First-principles data

At the AM05 level, Hg2ZnTe3 (Immm) (on the lattice of Cd2ZnTe3) shows an electronic density of states near the Fermi level (within about 0.2 eV) of 0.564 states/eV per atom.

According to LDA, cobalt (Fm-3m, No. 225) has an electronic density of states near the Fermi level (within about 0.2 eV) of 1.183 states/eV per atom, a Fermi velocity averaged over the Fermi surface of 3.635 10⁵ m/s, a spin polarisation of the electronic states near the Fermi level of -63.78 %, a maximum site-projected spin moment of 1.578 μB and a ΔE relative to Pm-3n of -103.5 meV/atom. As measured, Co (cubic close-packed (fcc), nanocrystalline, Fm-3m) has an ordered moment of 1.8 μB (film, 21.6 nm, for Co, 300 K, SQUID magnetometry).

At the LDA level, Pd4Ag2ZnHg (P4/mmm) shows an electronic density of states near the Fermi level (within about 0.2 eV) of 0.260 states/eV per atom.

According to GGA-PBEsol, NiAs-type nickel(II) sulfide (-2.25% biaxial strain in the (0001) plane, other dimensions held) has an electronic density of states near the Fermi level (within about 0.2 eV) of 0.594 states/eV per atom, a strain energy of 15.95 meV/atom and a mean in-plane stress σ∥ (positive = tensile) of -9.131 GPa.

According to GGA-PBEsol, NaCa2Ga4 (Immm) has an electronic density of states near the Fermi level (within about 0.2 eV) of 0.422 states/eV per atom.

According to OFR2, Ti3MoSi4 (Pm, No. 6) has an electronic density of states near the Fermi level (within about 0.2 eV) of 0.579 states/eV per atom.

According to LDA, CaNiN (P4/mmm) has an electronic density of states near the Fermi level (within about 0.2 eV) of 0.489 states/eV per atom and a Fermi velocity averaged over the Fermi surface of 4.653 10⁵ m/s.

According to LDA, ScTa5 (Cm) (at 1 GPa) has an electronic density of states near the Fermi level (within about 0.2 eV) of 1.135 states/eV per atom.

According to r2SCAN-L, NbPd2 (Immm, No. 71) (at 3 GPa) has an electronic density of states near the Fermi level (within about 0.2 eV) of 0.613 states/eV per atom and a Fermi velocity averaged over the Fermi surface of 5.501 10⁵ m/s.

At the r2SCAN+SOC level, Zr6SiP2 (P-62m, No. 189) shows an electronic density of states near the Fermi level (within about 0.2 eV) of 0.292 states/eV per atom.

At the LDA level, Hf2GaN (R-3m, No. 166) shows an electronic density of states near the Fermi level (within about 0.2 eV) of 0.351 states/eV per atom and a Fermi velocity averaged over the Fermi surface of 5.154 10⁵ m/s.

At the GGA-PBEsol level, Mg2Cd3AgCu2 (C222) shows an electronic density of states near the Fermi level (within about 0.2 eV) of 0.226 states/eV per atom.